Simulation summary

Calculations on IrP (Pnma) with r2SCAN yield a V/N of 14 Å3/atom.
Calculations on BIn3N2Sb2 (Pm) with r²SCAN+D3(BJ) yield a V/N of 21 Å3/atom.
Calculations on C4Hf2SiZr (R3m) with PET-OMat-S (machine-learned potential) yield a V/N of 12 Å3/atom.
With PBEsol, we obtain for LiMgPdSn (P-42m) a V/N of 17 Å3/atom. Experimentally, LiMgPdSn (F-43m) has a volume of 16.54 Å³/atom (diffraction).
With PET-OMat-S (machine-learned potential), we obtain for GeIr2Zn (Fm-3m) a V/N of 14 Å3/atom.
Calculations on PbSi7C3Ge5 (R3m) with HSE06 yield a V/N of 18 Å3/atom.
Calculations on Ca4AsS2Cl (I4/mmm) with OFR2 yield a V/N of 24 Å3/atom.
Calculations on CsCuO (I4/mmm) with r²SCAN+D4 yield a V/N of 24 Å3/atom. Measurements on CsCuO (Ama2) find a volume of 25.60 Å³/atom (diffraction).
Calculations on GaHgLa (P63/mmc) with r2SCAN yield a V/N of 26 Å3/atom.
Calculations on Ge2SiSn (Pmc21) with MACE-MPA-0 (machine-learned potential) yield a V/N of 25 Å3/atom.
With MS-PBEl, we obtain for Cd3I3Sb (Pm) a V/N of 44 Å3/atom.
With r²SCAN+D3(BJ), we obtain for C6H7NO3 (P21/m) (at p = 1.5 GPa) a V/N of 8 Å3/atom. As measured, C6H7NO3 (P21/m) at ambient pressure has a volume of 9.54 Å³/atom (200 K, diffraction).